Calculations on C10H2Cl2O2S2 (P21/c) with HSE06+D3(BJ) yield a calculated direct band gap of 1.534 eV. With GW (G0W0 from PBE), we obtain for HgGaBr4 (P-1) (under biaxial strain of +4.5% in the (001) plane, other dimensions fixed) a calculated direct band gap of 4.346 eV. Calculations on Ti5Ir3Ga2 (P3m1) (in the Ti5Cu3Ga2 lattice) with HSE06 yield a D(E) averaged from about 0.2 eV below to about 0.2 eV above EF of 0.602 states/eV per atom. With r²SCAN+rVV10, we obtain for C12H4I4O2S4 (P-1) an average volume per atom of 16.6 A^3/atom. Experiment gives it a volume of 17.76 Å³/atom (300 K, diffraction). Calculations on copper stannate (R-3) with SevenNet-0 (machine-learned potential) yield a ΔEf of -1.09 eV atom⁻¹. With r2SCAN, we obtain for WAu3 (Pmmn) (-0.75% uniaxial strain along [010]) a length of lattice vector a of 4.670 Å, a b lattice parameter of 5.961 Å, a unit-cell parameter c of 4.845 Å, a density ρ of 19.08 g/cc, a mean nearest-neighbor separation of 2.770 Å and a shortest W–neighbor distance in the first coordination shell of 2.795 Å. Calculations on C24H28N2O4 (C2/c) (at 2 GPa) with r²SCAN+D3(BJ) yield a directional harmonic mean hole mass ⟨1/mh*⟩⁻¹ of 2.493 m₀. With SG4, we obtain for Pb2Mg2SSe3 (P4mm) (-1.5% biaxial strain parallel to (110)) an average volume per atom of 23.3 A^3/atom. With r2SCAN, we obtain for Cd4ZnSe3STe (C2) (C2 site ordering, fraction of unlike pairs = 50%) an electron effective mass of 0.10 m₀. With r2SCAN, we obtain for Tb2O3 (P-3m1) an average volume per atom of 14.0 A^3/atom. Experiment gives Tb2O3 (C2/m) a volume of 14.19 Å³/atom (diffraction). Calculations on TaNb4Mo5 (P4/mmm) with PET-OMat-S (machine-learned potential) yield a C44 of 39.57 GPa, a Hill-averaged Poisson ratio of 0.378, a polycrystalline longitudinal elastic wave velocity vl of 5.338 km s⁻¹, a transverse wave speed cT in a polycrystalline solid of 2.361 km s⁻¹ and a Debye temperature from elastic constants of 309.1 K. With HSEsol+SOC, we obtain for ThBi (R-3m) a calculated electronic band gap of 0.00 eV. With HSE03, we obtain for RuFeCoGa (P42/mmc) a net magnetic moment μ of 1.24 μ_B/atom. With r2SCAN, we obtain for NiPbH6 (R-3m) (+1.2% biaxial strain parallel to (10-10)) a calculated direct band gap of 2.631 eV. Calculations on Fe4TiSi3 (P4/mmm) (+2% biaxial strain parallel to (001)) with v2-sregTM yield a calculated electronic band gap of 0.00 eV. With r2SCAN, we obtain for Ti3Ir2NiPb2Si (Amm2) (on the lattice of Ti3Ir2NiGa2Si) a D(E) averaged from about 0.2 eV below to about 0.2 eV above EF of 0.831 states/eV per atom.